BaGa2SiS6 (space group P1, #1) by DFT-HSE06 => theoretical least direct gap 4.03 eV, density 3.52 g/cm³, energy above competing phases 5 meV/atom; vs expt.: BaGa2SiS6 (alloy, R3): band gap 3.75 eV; BaGa2SiS6 (trigonal, R3): density 3.622 g/cm³ (calculated from lattice parameters, X-ray)
CuBe2GaTe4 (space group I-42m) by strained cells' levels (r²SCAN, without spin-orbit coupling) => holes' deformation potential 1.7 eV
Fe4Ni5 (space group I4/mmm), (301) surface by DFT-r2SCAN => work function 4.92 eV
ScAlCO (space group P63mc, #186) by PBEsol, with the gap widened to HSE06's => electronic permittivity with the gap widened to HSE06's 6.8, static permittivity with the gap widened to HSE06's 20.9
Ca3GeN3 (space group R-3, #148) by r²SCAN with the gap of HSE06, with independent particles => highest principal long-wave refractive index 2.50, energy of the single oscillator that stands for its dispersion 3.5 eV
Cu2NiO3 (space group Pmmn, #59), temperature: 300, grain: 1 by Boltzmann equation in r²SCAN+U => mean width of the phonons, as a share of their frequency, at 300 K by the Boltzmann equation in r2SCAN+U 1.52 %, share of the lattice thermal conductivity that is tunnelling between modes at 300 K by the Boltzmann equation in r2SCAN+U 1.77 %
Ga4GeSb2Se (space group I-42m, #121) by r²SCAN+rVV10 => lattice thermal conductivity in its best direction at 300 K by the Boltzmann equation in r2SCAN 10.08 W/(m K)
CuGa3As2Te2 (space group P-4m2, #115) by DFT-r2SCAN => lattice thermal conductivity in r2SCAN at 300 K in the best direction 15.29 W/(m K)
CaZn3Se4 (space group I-42m, #121) by DFT-HSE06 => theoretical least direct gap 2.53 eV, theoretical band gap with spin-orbit coupling 2.40 eV, density 4.42 g/cm³, energy above competing phases 118 meV/atom
rock-salt LaO (space group Fm-3m) by phonons alone in r²SCAN, at 300 K => mean free path of electrons at 300 K in r2SCAN, with any correction for spin-orbit coupling 2.9 nm, phonon-limited resistivity at 300 K 32.23 μΩ cm; vs expt.: resistivity 270 μΩ cm (NaCl type, 300 K)
Sr4LaTi5O15 (space group C2/m), (311) surface by r²SCAN+rVV10 => surface energy 1.58 J/m2
Rb2SnAs2O6 (space group R-3m, #166) by r²SCAN+rVV10 => quadrupole splitting of ¹¹⁹Sn 0.04 mm/s
stannite-type CuZn2GaSe4 by PBEsol, with HSE06's band energies => momentum relaxation time of holes 41 fs, hole mobility along c, where the crystal is tetragonal, trigonal or hexagonal 120 cm²/(V s), hole mobility from full matrix elements, along the best axis 120 cm²/(V s), size of the Seebeck coefficient with 10¹⁸ holes per cm³, by that model 450 μV/K, holes' density-of-states mass on HSE06's bands 0.76 mₑ, electron mobility in the basal plane, where the crystal is tetragonal, trigonal or hexagonal 1300 cm²/(V s)
magnesium metasilicate post-perovskite by DD-r²SCANH => theoretical band gap 9.00 eV; vs expt.: MgSiO3 (enstatite, Pbca): band gap 8.8 eV (300 K, normal-incidence specular reflectance)
(111) Mn2Co surface (space group Cmcm, #63) by DFT-r2SCAN => surface energy 2.30 J/m2
NaBa3Ti5Ta3O21 (space group Cmc21, #36) by DFT-r2SCAN => net moment 0.00 μB/atom
Ce3Pt3Bi4 (space group I-43d, #220) by DFT-r2SCAN => free path beyond which half of the heat is carried at 300 K by the Boltzmann equation in r2SCAN 31.5 nm, share of the heat-carrying phonons' scattering that is by four-phonon collisions at 300 K by the Boltzmann equation in r2SCAN 6.2 %
BiGeTe3 (space group P-31m) by r²SCAN+D4 => energy of formation -0.19 eV/atom
Ba2MnO3 (space group C2/c, #15) by DFT-HSE06 => theoretical band gap 3.17 eV
LaSc2S4 (space group Cmcm, #63) by DFT-r2SCAN => density 3.98 g/cm³, energy above competing phases 3 meV/atom, cohesive energy 5.73 eV/atom, states at Fermi level 0.33 per eV per atom
TaNbO2N2 (space group P21, #4) by DD-r²SCANH with spin-orbit coupling => excess of the least direct gap over the band gap by DD-r2SCANH 0.18 eV
Ba2Ge (space group Pnma, #62) by DFT-r2SCAN => bulk modulus 24 GPa
KSi3As3 (space group Pbam), temperature: 300, grain: 50, mass of: K, mass: 4.0 by Boltzmann equation in r²SCAN, with K's mass set to 4 => mean lattice thermal conductivity at 300 K by the Boltzmann equation in r2SCAN, with one element's mass changed 7.07 W/(m K), lattice thermal conductivity in its best direction at 300 K by the Boltzmann equation in r2SCAN, with one element's mass changed 16.83 W/(m K), lattice thermal conductivity in its worst direction at 300 K by the Boltzmann equation in r2SCAN, with one element's mass changed 0.98 W/(m K), ratio of the best direction's lattice thermal conductivity to the worst's at 300 K by the Boltzmann equation in r2SCAN, with one element's mass changed 17.14, mean lattice thermal conductivity with one isotope of each element at 300 K by the Boltzmann equation in r2SCAN, with one element's mass changed 7.10 W/(m K), mean width of the phonons, as a share of their frequency, at 300 K by the Boltzmann equation in r2SCAN, with one element's mass changed 1.66 %
CaCuAs2 (space group Pnma) by DFT-r2SCAN => phonon-limited resistivity at 300 K along the best direction in r2SCAN 43.44 μΩ cm, ratio of the highest to the lowest resistivity by direction in r2SCAN 3.63, phonon-limited resistivity at 77 K by Ziman's formula in r2SCAN 11.09 μΩ cm, rise of the phonon-limited resistivity with temperature at 300 K in r2SCAN 0.353 % per K, Drude lifetime of the electrons at 300 K in r2SCAN 7.6 fs, plasma energy in r2SCAN 3.25 eV